Calculated properties

compound & space group & case & theory & remark & result & expt. \\
\hline
TiSiCSn & P3m1, trigonal & - & PET-OMat-S (machine-learned potential) & without LO-TO splitting & highest Γ-point phonon frequency 820 cm^-1 & - \\
Hg$_3$Bi & Fm-3m, cubic & - & PET-OMat-S (machine-learned potential) & without LO-TO splitting & highest Γ-point phonon frequency 46 cm^-1 & - \\
Hf2Se3Te & - & sheet & DFT-PBEsol & doubtful & N(E) within ~0.2 eV of E$_F$ 0.122 states/eV per atom & - \\
cubic CaZrO$_3$ & Pm-3m, cubic & under an applied pressure of 3 GPa & optB88-vdW & - & atomic volume 14 Å³ per atom & CaZrO3 (Pm-3m) at ambient pressure: volume 12.99 Å³/atom (diffraction) \\
H4AsF & P63mc & - & PBE+D4 & doubtful & direction-averaged hole mass m$_h$ (harmonic mean) 4.302 m₀ & - \\
FeCoNiSi$_6$ & Imm2, orthorhombic & - & DFT-PBEsol & - & theoretical density 4.989 g cm⁻³; mean nearest-neighbor separation 2.297 Å; cell length a 3.756 Å; lattice parameter b 5.350 Å; lattice constant c 11.33 Å; Fe-site bond length averaged over the 8 nearest neighbours 2.296 Å & - \\
HfGeSiO$_6$ & P2, monoclinic & - & DFT-PBE & - & theoretical density 3.707 g cm⁻³; mean nearest-neighbor separation 1.715 Å; cell length a 5.387 Å; lattice parameter b 6.173 Å; lattice constant c 5.686 Å; ∠(a, c) of the conventional cell 117.3 ° & - \\
CuCrS$_2$ & R3m, rhombohedral & - & DFT-HSE06 & - & calculated energy band gap 1.1 eV & CuCrS2 (R3m): band gap 0.83 eV (nanostructure, UV-vis-NIR absorption) \\
Cr2Zn9Si3 & P-3m1 & - & DFT-PBE & - & E$_{form}$ 0.0 eV/atom & - \\
W$_2$MoSi$_6$ & C222, orthorhombic & ε$_{biax}$ = -0.75% in the (001) plane & DFT-r2SCAN & doubtful: the gap is so narrow that the bands may be crossed or inverted & calculated minimum vertical band gap 0.683 eV & - \\
GaS & R-3m, rhombohedral & -2% [1-100] uniaxial strain & PBE+D3(BJ) & without LO-TO splitting & highest Γ-point phonon frequency 373 cm^-1 & GaS (3R rhombohedral R-3m): highest zone-centre phonon 362 cm⁻¹ (film, Raman) \\
ZrSe$_2$ & Fm-3m, cubic & - & rVV10 & - & N(E) within ~0.2 eV of E$_F$ 0.651 states/eV per atom; average v$_F$ 2.627 10⁵ m/s; structural energy difference relative to the P21/c form 225.3 meV atom⁻¹ & - \\
HfTi3O8 & Pmm2 & - & vdW-DF-cx & doubtful: it includes the strain energy of another functional's geometry & E$_{form}$ -3.3 eV/atom & - \\
WMo3S8 & P-6m2 & +1.5% uniaxial strain along [11-20] & HSE06@PBE & - & calculated energy band gap 1.2 eV & - \\
InAl$_3$B$_2$N$_6$ & P3m1, trigonal & - & PET-MAD-S 1.6 (machine-learned potential) & - & minimum optical phonon frequency ω$_{min}$ at the Γ point (imaginary modes negative) 71.41 cm^-1 & - \\
wurtzite GaP & P63mc & - & PET-OMat-S (machine-learned potential) & - & atomic volume 21 Å³ per atom & GaP (F-43m): volume 20.24 Å³/atom (diffraction) \\